Calculated properties

Sn2SiS2Se4 [P3m1], at 3 GPa; rVV10; cell volume per atom 22.6 Å^3/atom
cesium nitrate [R32]; HSE06; cell volume per atom 23.7 Å^3/atom [expt.: CsNO3 (P31): volume = 17.70 Å³/atom (diffraction)]
Fe2AlSi [P4/mmm], -1.2% biaxial strain in the (100) plane; HSE06; cell volume per atom 10.4 Å^3/atom
CsYS2 [R3m]; PBEsol; cell volume per atom 28.0 Å^3/atom
Al4GaN5 [R-3m]; CAM-B3LYP; cell volume per atom 8.4 Å^3/atom
Sr5CaO6 [C2/m]; PET-MAD-S 1.6 (machine-learned potential); cell volume per atom 16.7 Å^3/atom
Mg2Cd4S5Se [Pmm2]; r²SCAN+SOC; cell volume per atom 19.9 Å^3/atom
YNi4Sn [Cmmm]; PBEsol; cell volume per atom 14.8 Å^3/atom
InAsSb2Se2Te4 [Pm]; LDA; cell volume per atom 27.6 Å^3/atom
HfTaAg [P4/nmm]; PBEsol; cell volume per atom 18.4 Å^3/atom
Pb4S2SeTe [P4mm], +3% uniaxial strain along [100]; MS-PBEl; cell volume per atom 30.4 Å^3/atom
hexagonal molybdenum phosphide, +1.5% biaxial strain in the (0001) plane; OFR2; cell volume per atom 14.6 Å^3/atom [expt.: unstrained MoP (P-6m2): volume = 14.35 Å³/atom (diffraction)]
rocksalt calcium telluride, -1.2% biaxial strain in the (001) plane; PBEsol; cell volume per atom 30.6 Å^3/atom [expt.: unstrained CaTe (Fm-3m): volume = 31.93 Å³/atom (diffraction)]
Nb3Fe3Ni3In2Ga [Imm2]; MACE-MPA-0 (machine-learned potential); cell volume per atom 14.3 Å^3/atom
Ga4TeS3H4 [P1]; PET-OMat-S+D3(BJ) (machine-learned potential); cell volume per atom 20.0 Å^3/atom
RbCd4P2Bi [R-3m]; r²SCAN+rVV10; cell volume per atom 27.6 Å^3/atom
InGaB2As4 [Amm2]; PBEsol; cell volume per atom 18.9 Å^3/atom
ScSbO4 [Cmmm], -1% biaxial strain in the (010) plane; WC; cell volume per atom 11.6 Å^3/atom
inverse perovskite Ca3SnO, +1.5% biaxial strain in the (111) plane; rev-vdW-DF2; cell volume per atom 23.1 Å^3/atom [expt.: unstrained Ca3SnO (Pm-3m): volume = 22.59 Å³/atom (diffraction)]
Pt2AlGe [Pmc21]; rMS-RPBEl; cell volume per atom 15.9 Å^3/atom
Cu2CdSiS2Se2 [Fmm2]; mBEEF; cell volume per atom 20.9 Å^3/atom
β-gallium(III) selenide [Cc], +0.8% biaxial strain in the (001) plane; PBEsol; cell volume per atom 24.7 Å^3/atom [expt.: unstrained Ga2Se3 (Cc): volume = 24.56 Å³/atom (diffraction)]
SnSi4Ge2C [Cm]; HISS; cell volume per atom 18.9 Å^3/atom
La2Zn2PSbO2 [P4mm], +1.5% uniaxial strain along [100]; LDA; cell volume per atom 18.8 Å^3/atom